Computed values

Task: estimate the HISS result for AgZnInTe3 (space group P1).
Answer: mean atomic volume 31.9 Å^3/atom

Task: estimate the mBEEF result for Nb5Ru (space group P4/mmm) (+1.6% uniaxial strain along [100]).
Answer: mean atomic volume 16.9 Å^3/atom

Task: estimate the PBEsol result for Y6MoO12 (space group R-3) (-3% axial strain in the [11-20] direction).
Answer: mean atomic volume 13.1 Å^3/atom

Task: estimate the EAM (force field) result for Pd2Au (space group Immm).
Answer: mean atomic volume 15.5 Å^3/atom

Q: What does MACE-MPA-0 (machine-learned potential) give for TiRuWN3 (space group P-6)?
A: The mean atomic volume is 9.6 Å^3/atom.

Task: estimate the PBEsol result for TiIrPdCu (space group F-43m).
Answer: mean atomic volume 13.7 Å^3/atom

Task: estimate the optB86b-vdW result for MgZrPtAg (space group F-43m).
Answer: mean atomic volume 17.9 Å^3/atom

Task: estimate the OFR2 result for Sr4Se3S (space group Pm-3m).
Answer: mean atomic volume 29.1 Å^3/atom

Q: What does r2SCANh give for ZrTiN2O (space group C2/m)?
A: The mean atomic volume is 12.1 Å^3/atom.

Task: estimate the PBEsol result for AuSnAs (space group P3m1).
Answer: mean atomic volume 21.4 Å^3/atom

Q: What does HSE06 give for Cd2SnSiAs4 (space group I-4)?
A: The mean atomic volume is 26.1 Å^3/atom.

Q: What does r2SCAN give for PbHg2ZnSe4 (space group Pm)?
A: The mean atomic volume is 28.7 Å^3/atom.

Task: estimate the LDA result for NiAs-type ScTe (space group P63/mmc) (-1% biaxial strain in the (11-20) plane).
Answer: mean atomic volume 23.7 Å^3/atom

Task: estimate the LDA result for L21 TiCu2Al.
Answer: mean atomic volume 12.8 Å^3/atom
In the lab, TiCu2Al (Fm-3m) shows a volume of 13.66 Å³/atom (diffraction).

Task: estimate the r2SCAN result for Ta3N5 (space group Cmcm) (+2.25% biaxial strain in the (010) plane).
Answer: mean atomic volume 13.1 Å^3/atom
Measurements on unstrained Ta3N5 (Cmcm) find a volume of 12.73 Å³/atom (diffraction).

Q: What does HSEsol give for CdPbGe2P4 (space group I-4)?
A: The mean atomic volume is 23.2 Å^3/atom.